Calculated properties

tetragonal MgCoGa (I4mm) / PBEsol (remark: without LO-TO splitting) / top zone-centre optical mode: 303 cm^-1
tetragonal Y3Zn2Si (P4/mmm) / r²SCAN / volume: 22 Å³/atom
BiO2 (C2/c), +2% uniaxial strain along [001] / TM / volume: 14 Å³/atom; vs experiment: unstrained BiO2 (C2/c): volume 13.98 Å³/atom (diffraction)
MgSc2Zn (P4mm) / PBEsol / bulk modulus K: 58 GPa
Mg2TiGeSe6 (R3) / PET-OMAD-S (machine-learned potential) / volume: 22 Å³/atom
orthorhombic BaCuAg (Amm2) / SevenNet-0 (machine-learned potential) / maximum zone-centre phonon frequency ω_max of the modelled cell: 128.9 cm^-1 / energy relative to the composition-weighted average of BaAg2 and BaCu2 in their P6/mmm forms: 29.77 meV atom⁻¹
tetragonal CaSc2Rh3 (P4/mmm) / HSE12s / average DOS within approximately ±0.2 eV of the Fermi level: 0.295 states/eV per atom / Voigt–Reuss–Hill shear modulus: 55.18 GPa / VRH-averaged elastic modulus E: 142.5 GPa / elastic modulus C11: 220.5 GPa / elastic modulus C12: 73.46 GPa / elastic modulus C13: 61.17 GPa
Cr3N2 (R-3m) / r²SCAN / ρ_calc: 6.219 g/cc / average nearest-neighbor distance: 2.010 angstrom / lattice constant a: 2.859 angstrom / unit-cell edge length c: 20.82 angstrom / average first-shell bond length around the Cr site: 2.033 angstrom
Ga4Se3S5 (P1), -1.2% biaxial strain in the (001) plane / LDA / strain energy per atom: 1.472 meV atom⁻¹ / average in-plane stress (tensile positive): -0.904 GPa
monoclinic HgCd2Se3 (Cc) / HSE06 / volume: 29 Å³/atom
monoclinic PbZn3Se2Te2 (Cm) / PET-OMAD-S (machine-learned potential) / E_form: -0.4 eV/atom
Al3Zr (P4/mmm) / HSE06 (remark: doubtful: it includes the strain energy of another functional's geometry) / E_form: -0.2 eV/atom; vs experiment: Al3Zr (D023 tetragonal (tI16), I4/mmm): formation enthalpy -206.4 kJ/mol (298 K, solution calorimetry in liquid Al)
tetragonal Li2CdI4 (P-42m), (001) biaxial strain, ε = -1.2% / r²SCAN (remark: without LO-TO splitting) / top zone-centre optical mode: 300 cm^-1
hexagonal WTaSi2 (P-6m2) / r²SCAN / average DOS within approximately ±0.2 eV of the Fermi level: 0.482 states/eV per atom / average electron speed at the Fermi level: 4.868 10⁵ m/s / isotropically averaged Drude plasma energy: 5.055 eV / intraband plasma frequency ωp (E ∥ ab): 5.211 eV / intraband plasma frequency ωp (E ∥ c): 4.727 eV / direction-averaged ρλ: 11.70 10⁻¹⁶ Ω m²
monoclinic In3YSb2Se6 (Cm) / HSE06 / ρ_calc: 5.382 g/cc / average nearest-neighbor distance: 2.848 angstrom / lattice constant a: 7.105 angstrom / lattice parameter b: 12.31 angstrom / unit-cell edge length c: 8.457 angstrom / conventional-cell β: 106.3 degrees
monoclinic Tl2Cu6SeS3 (Cm) / LDA / energy relative to the composition-weighted average of TlCu3Se2 and TlCu3S2 in their C2/m forms: 3.229 meV atom⁻¹
cubic perovskite CaNbO3 / PBEsol / average DOS within approximately ±0.2 eV of the Fermi level: 0.235 states/eV per atom / Voigt–Reuss–Hill shear modulus: 65.78 GPa / VRH-averaged elastic modulus E: 177.2 GPa / elastic modulus C11: 391.2 GPa / elastic modulus C12: 93.11 GPa / elastic modulus C44: 35.27 GPa
tetragonal Zr2PdIrCu2In2 (P-4m2) / HSE06 / calculated VBM–CBM gap: 0.0 eV
zinc-blende AlAs, (111) biaxial strain, ε = -2% / PBEsol (remark: without LO-TO splitting) / top zone-centre optical mode: 367 cm^-1; vs experiment: unstrained AlAs (zinc blende, F-43m): highest zone-centre phonon 363 cm⁻¹ (Raman)
L12 MnPt3, (110) biaxial strain, ε = +1.6% / WC / net magnetization: 1.1 Bohr magnetons per atom; vs experiment: MnPt3 (Pm-3m): net moment 1.01 μB/atom (give or take 0.08, on a bulk sample)
wurtzite AlP, (0001)-plane biaxial strain: +1.6%, cell clamped out of plane / AM05 / strain energy per atom: 6.680 meV atom⁻¹ / average in-plane stress (tensile positive): 3.166 GPa
tetragonal CaCuO2 (P4/mmm) / PBEsol (remark: without LO-TO splitting) / top zone-centre optical mode: 601 cm^-1; vs experiment: CaCuO2 (infinite-layer, P4/mmm): highest zone-centre phonon 573 cm⁻¹ (film, 300 K, infrared reflectivity)
La2Cu2Sn (Cmmm) / PBEsol / E_form: -0.4 eV/atom
tetragonal Na2TlPS4 (I-42m) / r²SCAN / volume: 25 Å³/atom
triclinic Ba2CaB2Se5S (P1) / PBEsol (remark: doubtful) / electron effective mass: 0.88 m_0
orthorhombic MgTi2Ta (Cmmm) / BEEF-vdW / volume: 19 Å³/atom
orthorhombic Sc3CuGaAl2Ge2 (Amm2) / r²SCAN / intrinsic resistivity at 300 K: 34 μΩ-cm
rhombohedral ordered Mg0.8Zn0.2O (R-3m) / PBEsol / bulk modulus K: 163 GPa
orthorhombic ordered Cd0.5Zn0.5Te (Pmc21), +1.5% shear deformation between [100] and [001] / OFR2 / calculated VBM–CBM gap: 1.2 eV
monoclinic Cu2CdSiSeTe3 (Cm), uniaxially strained by -1% along [100] / HSE06 / first-shell Se bond distance (max.): 2.703 angstrom / mean transverse normal strain: 0.311 %
orthorhombic RuCu3 (Pmmm), in the RuIr3 lattice / optB86b-vdW / average DOS within approximately ±0.2 eV of the Fermi level: 0.999 states/eV per atom / average electron speed at the Fermi level: 2.991 10⁵ m/s
Ga2Al2In3P7 (Imm2) / PBE0 / calculated direct band gap: 2.989 eV